Simulation summary

| compound | space group | system | observed | method | WF [eV] |
|---|---|---|---|---|---|
| NiZnAl4 | I422 | (100) surface, 12.1 Å film | - | LDA | 4.31 |
| B2 NiAl | - | (1 1 0) face, film thickness 6.1 Å | work function 4.81 eV (CsCl structure (B2), (110) face, photoemission low-energy cutoff) | PBE | 4.74 |
| Ni2Ga3 | P-3m1, trigonal | (0001) face, film thickness 14.8 Å | - | PBE | 4.45 |
| FeS | - | Au substituting for Fe in a sheet, 12.5% Au | - | LDA | 4.80 |
| Ti3CN2 | P-3m1 | (10-10) surface, 7.8 Å film | - | PBEsol | 3.90 |
| Zr2TiN3 | I4/mmm, tetragonal | (0 0 1) face, film thickness 20.3 Å | - | PBEsol | 2.32 |
| PdAuSn8 | C222, orthorhombic | (0 1 0) face, film thickness 5.9 Å | - | PBEsol | 4.24 |
| W3Re | Immm, orthorhombic | (0 1 0) face, film thickness 4.4 Å | - | WC | 4.81 |
| ZrMoCN | P3m1, trigonal | (11-20) face, film thickness 7.5 Å | - | LDA | 3.97 |
| WC-type MoN | P-6m2 | (11-20) surface, 5.7 Å film | MoN (phase not stated): work function 5.33 eV (capacitor top electrode material) | PBEsol | 4.43 |
| orthorhombic Mo2C | - | (0 1 0) face, film thickness 6.0 Å | Mo2C (phase not stated): work function 4.74 eV | PBEsol | 4.26 |
| Zr2NbN3 | P-3m1, trigonal | (10-10) face, film thickness 5.5 Å | - | optB88-vdW | 4.00 |